Computed values

Formula; Space group; System; Functional; Remark; Result; experimental value
zinc-blende AlP; F-43m; +1.5% biaxial strain in the (001) plane; PBE; -; "strain energy per atom 3.615 meV per atom; average in-plane stress (tensile positive) 1.823 GPa"; -
VSSe; P3m1; biaxially strained by +2% in the (0001) plane; PBE+D3(BJ); -; "lattice parameter a 3.276 Å; lattice parameter c 23.61 Å; ρ 4.903 g/cm^3; mean nearest-neighbour (NN) spacing 2.413 Å; minimum first-shell distance around S 2.348 Å; maximum distance from S to its first-shell neighbors 2.379 Å"; -
AlCu; P63/mmc; on the lattice of SnCu; PBE; -; "DOS near EF (about ±0.2 eV) 0.533 states/eV per atom; average electron speed at the Fermi level 8.734 10⁵ m/s; polarization-averaged intraband plasma energy 8.258 eV; Drude ħω_p (ab-plane component) 8.359 eV; ρ0λ averaged over transport directions 7.340 10⁻¹⁶ Ω m²; (ρλ)_ab 7.515 10⁻¹⁶ Ω m²"; -
PbGeSi14; P-42m; -; GFN1-xTB (tight binding); without LO-TO splitting; highest phonon wavenumber at q = 0 (without LO–TO splitting) 435 1/cm; -
In2AgLi; F-43m; -; PET-MAD-S 1.6 (machine-learned potential); without LO-TO splitting; highest phonon wavenumber at q = 0 (without LO–TO splitting) 234 1/cm; -
zinc-blende GaN; F-43m; -; PET-MAD-S 1.6+D3(BJ) (machine-learned potential); -; ΔHf -0.72 eV/atom; GaN (P63mc): formation enthalpy = -130 kJ/mol (a quantity whose measured values have been debated)
Al2YLaO6; P4/mmm; -; r2SCAN; -; calculated minimum direct energy gap 3.829 eV; -
AlGa3B4N4P4; P-6m2; -; PET-OMat-S+D3(BJ) (machine-learned potential); -; volume per atom 14.5 A^3/atom; -
In2Cu2Se3S; C2; +1.6% [010] uniaxial strain, lateral dimensions fixed; PBE; -; "mean nearest-neighbour (NN) spacing 2.429 Å; minimum first-shell distance around Cu 2.302 Å; maximum distance from Cu to its first-shell neighbors 2.475 Å"; -
Pt4TeS3Se4; P3m1; -; LDA; doubtful: it includes the strain energy of another functional's geometry; ΔHf -0.38 eV/atom; -
NiFe; Pm-3m; -; SevenNet-0 (machine-learned potential); -; ΔHf 0.03 eV/atom; -
Ga3In4As7; R3m; biaxially strained by -2% in the (0001) plane; PBEsol; -; "lattice parameter a 4.093 Å; lattice parameter c 72.65 Å; ρ 5.637 g/cm^3; mean nearest-neighbour (NN) spacing 2.507 Å; minimum first-shell distance around As 2.443 Å; maximum distance from As to its first-shell neighbors 2.630 Å"; -
Pd7Pt2Fe2Mn; Pmm2; fixed MnFe2Pt2Ni7 cell; PBEsol; -; "DOS near EF (about ±0.4 eV) 0.903 states/eV per atom; spin polarisation near the Fermi level -20.46 %; largest local spin magnetic moment μ_spin 3.424 Bohr magnetons"; -
BiHg2Br; P3m1; -; PBE; -; "DOS near EF (about ±0.2 eV) 0.409 states/eV per atom; average electron speed at the Fermi level 6.063 10⁵ m/s"; -
Ta2NbSi6; C222; +1% biaxial strain in the (001) plane; BLYP; -; DOS near EF (about ±0.2 eV) 0.329 states/eV per atom; -
Al2InP3; P3m1; -; PBEsol; -; "ρ 3.290 g/cm^3; mean nearest-neighbour (NN) spacing 2.390 Å; lattice parameter a 3.962 Å; lattice parameter c 9.717 Å; average distance from the P site to its 4 nearest neighbors 2.429 Å"; -
tetragonal GeO2; -; +1.6% [100] uniaxial strain, lateral dimensions fixed; GLLB-SC; -; calculated band gap 2.81 eV; unstrained GeO2 (rutile, P42/mnm): band gap = 4.6 eV
YSc2N3; P-3m1; -; LDA; -; DOS near EF (about ±0.2 eV) 0.028 states/eV per atom; -
MnNaAs; P4/nmm; -; HSE06; -; calculated band gap 1.52 eV; -
hcp Zn; -; -; PBE; -; volume per atom 15.1 A^3/atom; volume = 15.21 Å³/atom (diffraction)
rutile-type MnF2; -; biaxially strained by +2.4% in the (001) plane; HSE03; not the ground state; total magnetic moment per atom 1.67 μB per atom; -
Mg2SSe; P4/mmm; -1.5% uniaxial strain along [110]; r2SCAN; without LO-TO splitting; highest phonon wavenumber at q = 0 (without LO–TO splitting) 270 1/cm; -
Hg4CdS5; R3m; -; PW91; -; volume per atom 26.0 A^3/atom; -
Ta5Zr2C7; C2/m; [001] axis strained uniaxially by +1.6%; MACE-MPA-0 (machine-learned potential); -; "strain energy per atom 5.186 meV per atom; axial stress under uniaxial loading (tensile positive) 8.822 GPa"; -